Computed values

Calculations on Cs2PbBrI5 [I4mm, #107] with PW91 (remark: doubtful: it includes the strain energy of another functional's geometry) yield a formation energy of -1.02 eV atom⁻¹.
Calculations on FePtNi6 [P4/mmm] with EAM (force field) yield an arithmetic mean of the Voigt and Reuss shear moduli of 70.99 GPa, a VRH-averaged elastic modulus E of 188.9 GPa, an elastic stiffness constant C11 of 241.7 GPa, an elastic stiffness constant C12 of 158.4 GPa, an elastic stiffness constant C13 of 163.8 GPa and an elastic stiffness constant C33 of 218.5 GPa.
Calculations on alpha-cristobalite SiO2 with DFT (PBE) yield an arithmetic mean of the Voigt and Reuss shear moduli of 41.14 GPa, a VRH-averaged elastic modulus E of 66.23 GPa, an elastic stiffness constant C11 of 58.33 GPa, an elastic stiffness constant C12 of 2.74 GPa, an elastic stiffness constant C13 of -5.75 GPa and an elastic stiffness constant C33 of 46.19 GPa. As measured, it has a shear modulus of 39.1 GPa (single crystal, Brillouin scattering), a Young's modulus of 65.2 GPa (low cristobalite), a C11 of 59.4 GPa (Brillouin scattering), a C12 of 3.8 GPa (single crystal, Brillouin scattering), a C13 of -4.4 GPa (single crystal, Brillouin scattering) and a C33 of 42.4 GPa (single crystal, Brillouin scattering).
With DFT (PBEsol), we obtain for Fe3O4 [F-43m, #216] a net magnetic moment μ of 1.22 μB/atom. In experiments on Fe3O4 (inverse spinel, Fd-3m), the saturation moment per atom is 0.57 μB.